DFT results

AgCd2InS4 in I-42m by r2SCAN => mh* (harmonic average over directions) 0.392 m₀
Y3Au2Si in P4/mmm by PBEsol => lowest Γ-point phonon frequency excluding acoustic modes (imaginary reported as negative) 37.86 cm⁻¹
InBi in I4/m by TM => mean density of states in a window of roughly ±0.2 eV centred on EF 0.523 states/eV per atom
Ta2NbRu6Pt3 in C2/m by r2SCAN => cell volume per atom 14.8 A^3/atom
Pt6AgSb in Fm-3m by PBEsol => mean density of states in a window of roughly ±0.2 eV centred on EF 0.743 states/eV per atom, arithmetic mean of the Voigt and Reuss shear moduli 57.71 GPa, Young's modulus E in the Hill approximation 159.9 GPa, elastic constant C11 287.3 GPa, elastic constant C12 204.2 GPa, elastic constant C44 71.97 GPa
Hg3CdSe2Te2 in R3m, at the lattice parameters of Hg3ZnSe2Te2 by PET-MAD-S 1.6 (machine-learned potential) (remark: without LO-TO splitting) => highest-frequency Γ mode without LO–TO splitting 178 cm⁻¹
WN in Pm-3m by r2SCAN => Poisson's ratio (Voigt–Reuss–Hill average) 0.234, vL (polycrystal) 6.998 km s⁻¹, transverse acoustic velocity vT in polycrystalline form 4.123 km s⁻¹, elastic Debye temperature θD 601.6 K
In3PSb2 in I-4m2 by LDA => computed VBM–CBM gap 0.00 eV
Cr2FeAl in Pmmm by r2SCAN (remark: doubtful: it relaxed to a cell whose proportions differ from the given one's by over 8%; without LO-TO splitting) => highest-frequency Γ mode without LO–TO splitting 364 cm⁻¹
ordered Sn2Se1.5S1.5 in P2/m by LDA (remark: doubtful: it includes the strain energy of another functional's geometry) => enthalpy of formation -0.42 eV/atom
TlHSe in P-1 by r2SCAN+D3(BJ) => conduction-band effective mass 0.24 m₀
rhombohedral WS2, +1.2% uniaxial deformation along [1-100] by GFN1-xTB (tight binding) (remark: doubtful: it relaxed to a cell whose proportions differ from the given one's by over 8%) => E_strain 1.462 meV/atom, tension-positive uniaxial stress 2.261 GPa
HfNb2TiC4 in P2/m by HSEsol => cell volume per atom 10.9 A^3/atom
GaTaO4 in Cmmm, +3% uniaxial strain along [100], other dimensions held by r2SCAN => mean distance to the closest neighbouring atom 2.004 angstrom, min. Ta–1NN distance 1.993 angstrom, d_max from Ta to its first coordination shell 2.015 angstrom
ordered In1.5Al0.5Se3 in R3, (0001) plane strained biaxially by +1.5% by r2SCAN+SOC (remark: doubtful: the gap is so narrow that the bands may be crossed or inverted) => computed lowest direct band-gap energy E_dir 0.245 eV
KLa2FeO6 in R-3 by rev-vdW-DF2+U => computed VBM–CBM gap 1.12 eV
Ba2GaTaO6 in Fm-3m, at the lattice parameters of Ba2InTaO6 by r2SCAN => mean distance to the closest neighbouring atom 2.225 angstrom, mean Ga-site bond distance (CN = 6) 2.115 angstrom
Sc2RuIn in P4/mmm, at 1 GPa by HSE06 => cell volume per atom 19.0 A^3/atom; vs measured: Sc2RuIn (P4/mmm) at ambient pressure: volume = 19.23 Å³/atom (293 K, diffraction)
WNi3 in Pm-3n by r2SCAN => bulk modulus 266 GPa
ordered Mg0.5Zn0.5Te in P-4m2, 2/2 superlattice by PBEsol => isotropic average of the lattice thermal conductivity tensor at 300 K 7.797 W/m·K, in-plane (⊥ c) lattice thermal conductivity at 300 K 8.628 W/m·K, lattice thermal conductivity κL along c at 300 K 6.135 W/m·K, κl,avg (300 K, no isotope scattering) 8.003 W/m·K
Sc2BiSbO8 in Immm by PBEsol => lowest Γ-point phonon frequency excluding acoustic modes (imaginary reported as negative) 76.02 cm⁻¹
Ca2SiO4 in Fddd by r2SCAN => static dielectric constant κ 8.4
Ni4N in Pm-3m, (001) plane strained biaxially by +1.2% by WC => net magnetization 0.28 μ_B/atom
1T-PdSe2 by BEEF-vdW => mean density of states in a window of roughly ±0.4 eV centred on EF 0.427 states/eV per atom